First-principles data

gamma-Mg₂GeO₄, -2% isotropic strain within the (001) plane by r2SCAN meta-GGA (remark: without LO-TO splitting) → highest-frequency Γ mode without LO–TO splitting 795 cm⁻¹; vs measured: unstrained Mg2GeO4 (Fd-3m): highest zone-centre phonon 777 cm⁻¹ (powder, Raman)
CaSc₂Ru (P4/mmm, #123) by PET-OMat-S (machine-learned potential) (remark: without LO-TO splitting) → highest-frequency Γ mode without LO–TO splitting 272 cm⁻¹
ordered NbAs₀.₁₂₅P₀.₈₇₅ (Cmm2, #35), external pressure of 6 GPa by DFT (PBEsol) (remark: without LO-TO splitting) → highest-frequency Γ mode without LO–TO splitting 428 cm⁻¹
Ag4S3O3 (P1), +2% biaxial strain in the (100) plane, other dimensions held by DFT (PBEsol) (remark: without LO-TO splitting) → highest-frequency Γ mode without LO–TO splitting 509 cm⁻¹